First-principles data

NiAs-type NiTe (space group P6_3/mmc), under biaxial strain of +1% in the (0001) plane | DFT (r2SCAN) | lowest zone-center optical phonon frequency (negative if imaginary): 83.12 cm^-1
rhombohedral BiCuC2O6 (space group R-3) | DFT (PBEsol) | mean atomic volume: 11.4 A^3/atom
Cs2NaBr3 (space group P-3m1), on the lattice of Cs2NaCl3 | PET-MAD-S 1.6 (machine-learned potential) (remark: without LO-TO splitting) | top zone-centre optical mode: 177 cm^-1
tetragonal Zn4MgO5 (space group I-4m2), -2.25% axial strain in the [001] direction | DFT (r2SCAN) | average lateral strain: 1.007 %
trigonal HfIn2MgO6 (space group P-3m1), +0.75% axial strain in the [11-20] direction | r2SCAN+D3(BJ)-ATM (remark: doubtful) | hole conductivity effective mass (directional harmonic mean): 1.695 m₀
β-V2H (space group C2/m), under biaxial strain of +1.5% in the (001) plane | DFT (PBEsol) | density of states within about 0.2 eV of the Fermi energy: 0.717 states/eV per atom | average electron speed at the Fermi level: 3.379 10⁵ m/s
tetragonal PdFe2Ru (space group P4/mmm) | SCAN (remark: not the ground state) | magnetic moment per atom: 2.03 Bohr magnetons per atom
hexagonal Ni3Sb (space group P6_3/mmc) | LAK (remark: doubtful: it includes the strain energy of another functional's geometry) | energy difference ΔE with respect to the Pmmn phase: 18.63 meV/atom
Hf5CN4 (space group R-3m), +0.75% uniaxial strain along [1-100] | PET-MAD-S 1.6 (machine-learned potential) | strain-induced change in total energy: 0.558 meV/atom | uniaxial stress σ (positive in tension): 2.167 GPa
orthorhombic WMo (space group Cmmm) | DFT (PBE) | mean atomic volume: 16.0 A^3/atom
Mn2Tl5Ge5 (space group Cmcm) | DFT (PBE) | magnetic moment per atom: 0.00 Bohr magnetons per atom
monoclinic BiCu2S3 (space group P2_1/c) | DFT (PBEsol) | ΔE_f: -0.23 eV/atom
chalcopyrite MgSiN2 | DFT (LDA) | mean atomic volume: 10.4 A^3/atom
cubic InN, +1.5% axial strain in the [110] direction | DFT (PBEsol) | D_calc: 6.857 g cm⁻³ | mean NN distance: 2.162 angstrom | smallest first-neighbour distance of indium: 2.162 angstrom | longest center-to-vertex distance in the In coordination polyhedron: 2.166 angstrom | average lateral strain: -0.492 %; vs experimental value: unstrained InN (cubic, F-43m): density 6.97 g/cm³ (X-ray)
hexagonal Ba6GeN2Te (space group P-6m2), under biaxial strain of +0.5% in the (0001) plane | HSE06@PBE | computed direct gap E_g,dir: 0.740 eV
MoWSSe3, 2D sheet | DFT (r2SCAN) (remark: doubtful) | VBM depth below vacuum: 5.36 eV
tetragonal Pb4SSe3 (space group P4/mmm) | HSE06@PBE | computed direct gap E_g,dir: 0.469 eV
orthorhombic AgSbPCl (space group Amm2) | DFT (LDA) | mean atomic volume: 20.6 A^3/atom
YScGa4N6 (space group Cm) | DFT (r2SCAN) | mean atomic volume: 12.8 A^3/atom
tetragonal Hg3PtSe3Te (space group P4/mmm) | DFT (PBEsol) (remark: doubtful) | density of states within about 0.2 eV of the Fermi energy: 0.497 states/eV per atom
orthorhombic In3Ru2Gd2 (space group Pnma) | PBE+U | mean atomic volume: 22.4 A^3/atom
rhombohedral BiAlSc2O6 (space group R3), under biaxial strain of -1% in the (0001) plane | HSEsol | computed VBM–CBM gap: 3.99 eV
trigonal CdSiNSb (space group P3m1) | DFT (PBE) | mean atomic volume: 21.8 A^3/atom
rhombohedral GeSb2Te4 (space group R3m) | rev-vdW-DF2 | mean atomic volume: 31.2 A^3/atom
CsCoMnF6 (space group Imma) | PBE+U | ΔE_f: -2.77 eV/atom
monoclinic Al2Sc3YN6 (space group Cm) | PET-OMAD-S (machine-learned potential) | ΔE_f: -1.65 eV/atom
GeSi3 (space group P3m1) | DFT (PBE) (remark: without LO-TO splitting) | top zone-centre optical mode: 481 cm^-1; vs experimental value: Si0.75Ge0.25 (diamond-type random alloy, Fd-3m): highest zone-centre phonon 502 cm⁻¹ (film, 300 K, Raman scattering)
Mg3ZnO4 (space group P4/mmm) | DFT (r2SCAN) | computed direct gap E_g,dir: 4.598 eV
cubic EuS (space group Fm-3m) | DFT (LDA) | computed VBM–CBM gap: 0.00 eV; vs experimental value: band gap 1.65 eV (rocksalt, 298 K)
rock-salt MgS | PET-OMAD-S (machine-learned potential) | G_Hill: 54.11 GPa | E_VRH: 129.6 GPa | elastic constant C11: 144.7 GPa | elastic constant C12: 34.62 GPa | elastic constant C44: 53.51 GPa | ν_H: 0.197
hexagonal BCl3 (space group P6_3/m) | DFT (r2SCAN) | D_calc: 2.003 g cm⁻³ | mean NN distance: 2.169 angstrom | unit-cell edge length a: 8.815 angstrom | unit-cell parameter c: 2.886 angstrom | average of the 9 shortest interatomic distances from the B site: 2.542 angstrom; vs experimental value: a = 6.14, c = 6.603 Å (BCl3 type, 90 K); BCl3 (hexagonal, P63): density 1.8 g/cm³ (calculated from unit cell)
rhombohedral BiSbSe3 (space group R3m) | DFT (LDA) | G_Hill: 29.43 GPa | E_VRH: 73.14 GPa | elastic constant C11: 100.8 GPa | elastic constant C12: 28.10 GPa | elastic constant C13: 30.73 GPa | elastic constant C33: 58.61 GPa